With r2SCAN meta-GGA, we obtain for the (001) surface of Y4CuIn in P21/m (8.4 Å film) a nearest-neighbor distance averaged over all atoms of 2.873 Å, a z_max − z_min of the slab's atomic positions of 6.839 Å and a smallest interatomic separation of 2.734 Å.
With GGA-PBEsol, we obtain for the point defect V_Al^0 (18-fold site) in AlCrZrC in P-6m2, #187 (32-atom cell, from the pure elements) a defect formation enthalpy ΔH_f of 2.4 eV.
With HSE06 hybrid DFT, we obtain for the (10-10) surface of LaPdAg2In4 in R-3m (5.4 Å film) (remark: doubtful: it includes the strain energy of another functional's geometry) a γ_surf of 0.8 J/m2.
Calculations on fergusonite dysprosium niobate with HSE06 hybrid DFT yield a theoretical band gap E_g of 5.0 eV. Experimentally, it has a band gap of 4.9 eV (monoclinic fergusonite, powder, 300 K, diffuse reflectance).
With HSE06 hybrid DFT, we obtain for ordered LuAl0.75Ga0.25C in Cm, #8 a V/N of 15 Å3/atom.
With DFT-LDA, we obtain for TiLi2TeO6 in R3, #146 a theoretical band gap E_g of 2.8 eV. Experimentally, TiLi2TeO6 (Pnn2) has a band gap of 3.67 eV.
Calculations on the point defect P_Al^0 (next to 4 P) in ordered Ga0.5Al0.5P0.75As0.25 in P3m1, #156 (32-atom cell, from the pure elements) with OFR2 (remark: doubtful: it includes the strain energy of another functional's geometry) yield a defect formation enthalpy ΔH_f of 3.0 eV.
Calculations on the (001) surface of Nb2HfSb in Cmcm, #63 (5.3 Å film) with GGA-PBEsol yield a workfunction of 3.9 eV.
With r2SCAN meta-GGA, we obtain for Co2CuAl2 in R-3m an electronic DOS in a window of about ±0.4 eV centered on the Fermi energy of 0.583 states/eV per atom, a spin polarization P close to the Fermi level of -39.68 % and a highest spin moment of any atom of 1.607 μ_B.
With SevenNet-l3i5 (machine-learned potential), we obtain for Ir4PdNiSi4 in C2/m, #12 a bulk modulus K of 187 GPa.
With GGA-PBEsol, we obtain for the (10-10) surface of ZnAgHf in P-62m, #189 (6.7 Å film) an electronic DOS in a window of about ±0.2 eV centered on the Fermi energy of 0.837 states/eV per atom.
With r2SCAN meta-GGA, we obtain for the point defect Au_Mg in ordered Mg0.25Zn0.75S0.25Se0.75 in Cm, #8 (1 in 4) (remark: doubtful) a total magnetization of the cell of 0.335 μ_B and a highest spin moment of any atom of 0.085 μ_B.
With GGA-PBEsol, we obtain for the point defect Pb_Al (site 1 of 2) in SrAl4O7 (strontium dialuminate) in C2/c, #15 (1 in 16) a total magnetization of the cell of 1 μ_B and a highest spin moment of any atom of 0.229 μ_B.
With vdW-DF2, we obtain for the point defect Ag_i^0 in Cu3AgSr2P4 in P-4m2, #115 (30-atom cell) an electronic DOS in a window of about ±0.4 eV centered on the Fermi energy of 0.328 states/eV per atom.
Calculations on the point defect Ti_Ta (next to 7 Al, 5 Cu, 1 Ta and 3 W) in Al4Cu4WTa3 in Cm, #8 (1 in 9) with HSE06 hybrid DFT yield an electronic DOS in a window of about ±0.4 eV centered on the Fermi energy of 0.300 states/eV per atom.
Calculations on the point defect V_Au^0 (site 4 of 5) in Au15Pt in P-6m2, #187 (32-atom cell) with r2SCAN meta-GGA yield an average outward displacement of the defect's nearest neighbors of -0.043 Å and a greatest distance moved by any host atom of 0.123 Å.
Calculations on the point defect V_Pd^0 in SnPd6Ca2 in P-3, #147 (27-atom cell) with GGA-PBEsol yield an electronic DOS in a window of about ±0.4 eV centered on the Fermi energy of 0.420 states/eV per atom.
With vdW-DF3-opt2, we obtain for the (110) surface of NiHfGe in F-43m, #216 (8.2 Å film) (remark: doubtful: it includes the strain energy of another functional's geometry) a γ_surf of 2.4 J/m2.
With SCAN+rVV10, we obtain for a neutral C vacancy (site 5 of 6) in Ta3Nb2TiC6 in P1 (24-atom cell) an electronic DOS in a window of about ±0.4 eV centered on the Fermi energy of 0.314 states/eV per atom.
With HSE06 hybrid DFT, we obtain for the (100) surface of ZnRh2Ir in I-4m2, #119 (5.7 Å film) a theoretical band gap E_g of 0.0 eV.
With HSE06 hybrid DFT, we obtain for the (100) surface of HfGeSi2O8 in Cmm2, #35 (9.2 Å film) a γ_surf of 1.1 J/m2.
With GGA-PBEsol, we obtain for the (100) surface of plattnerite (lead dioxide) (7.5 Å film) an electron affinity χ of 7.1 eV.
With r2SCAN+D3(BJ), we obtain for the point defect Se_Br in ZrIBr2 in Cmcm, #63 (1 in 16) an electronic DOS in a window of about ±0.4 eV centered on the Fermi energy of 0.180 states/eV per atom.
With SevenNet-0 (machine-learned potential), we obtain for Zr2Ni4ZnAl in P-3m1 a formation enthalpy of -0.5 eV/atom.
With GGA-PBEsol, we obtain for Ta2Co6B in Fm-3m (remark: without LO-TO splitting) a top zone-centre optical mode of 707 1/cm.
With SG4, we obtain for the (10-10) surface of Ni2ScSb in P6_3/mmc, #194 (10.9 Å film) a theoretical band gap E_g of 0.0 eV.
Calculations on the point defect V_Si^0 (site 2 of 2) in LuSi2TaO8 in I-4m2, #119 (36-atom cell, from the pure elements) with DFT-LDA (remark: doubtful: it includes the strain energy of another functional's geometry) yield a defect formation enthalpy ΔH_f of 11.9 eV.
Calculations on the (100) surface of OsLaGe3 in I4mm, #107 (8.8 Å film) with PET-OMat-S (machine-learned potential) yield a γ_surf of 1.1 J/m2.
With OFR2, we obtain for the point defect Ga_Pb in PbPdTi in F-43m, #216 (1 in 8) (remark: doubtful) a total magnetization of the cell of 0.406 μ_B and a highest spin moment of any atom of 0.073 μ_B.
With GGA-PBEsol, we obtain for the (100) surface of InPt8 in I4/mmm, #139 (16.8 Å film) a γ_surf of 2.3 J/m2.
With BEEF-vdW, we obtain for a (110) slab of ZnIrScY (about 10 Å thick, with Hf for the outermost Sc) a theoretical band gap E_g of 0.0 eV.
With TM, we obtain for the point defect Hf_Ru^0 in Ru3HfC in Pm-3m, #221 (40-atom cell) an electronic DOS in a window of about ±0.4 eV centered on the Fermi energy of 0.374 states/eV per atom.